First-principles data

1. Hf2Sn (I4/mmm): optB88-vdW atomic volume 21.8 Å3/atom
2. γ-germanium selenide: r2SCAN+rVV10 (remark: without LO-TO splitting) highest Γ-point phonon frequency 259 cm⁻¹; vs experimental value: highest zone-centre phonon = 269 cm⁻¹ (gamma, hexagonal layered, Raman spectroscopy)
3. hexagonal W2Mo3C5 (#187): GGA-PBEsol atomic volume 10.2 Å3/atom
4. rhombohedral In3Al2P3As2 (#160), at 3 GPa: PBE0 (remark: without LO-TO splitting) highest Γ-point phonon frequency 462 cm⁻¹
5. orthorhombic IrSi2 (#58): PET-OMat-S (machine-learned potential) E_form -0.42 eV/atom
6. rhombohedral Cd2Zn3S2Te3 (#160), +2.4% biaxial strain in the (0001) plane, other dimensions held: GGA-PBEsol strain-induced change in total energy 10.77 meV/atom, mean in-plane normal stress in the tension-positive convention 2.566 GPa
7. cubic NiAg7 (#225): GGA-PBEsol atomic volume 15.9 Å3/atom
8. Cr2Se3 (R-3c): GGA-PBEsol atomic volume 19.1 Å3/atom; vs experimental value: Cr2Se3 (R-3): volume = 19.49 Å³/atom (diffraction)
9. CdI2-type hafnium disulfide, at 1 GPa: GW (G0W0@r2SCAN) computed energy gap 2.02 eV; vs experimental value: HfS2 (P-3m1) at ambient pressure: band gap = 1.9 eV
10. rhombohedral CdHg4SeTe4 (#160): rSCAN (remark: doubtful: it includes the strain energy of another functional's geometry) E_form -0.28 eV/atom
11. MnSi4 (Im-3m): MACE-MPA-0 (machine-learned potential) wavenumber of the lowest-lying optical phonon at the Brillouin zone centre (negative if imaginary) -113.8 cm⁻¹
12. orthorhombic BaCaZnBi2 (#36): GGA-PBEsol G_Hill 20.63 GPa, E_VRH 51.73 GPa, Poisson's ratio (Hill) 0.254, polycrystalline longitudinal sound velocity 3.019 km s⁻¹, aggregate shear-wave velocity V_S 1.735 km s⁻¹, θ_D from the mean sound velocity 180.7 K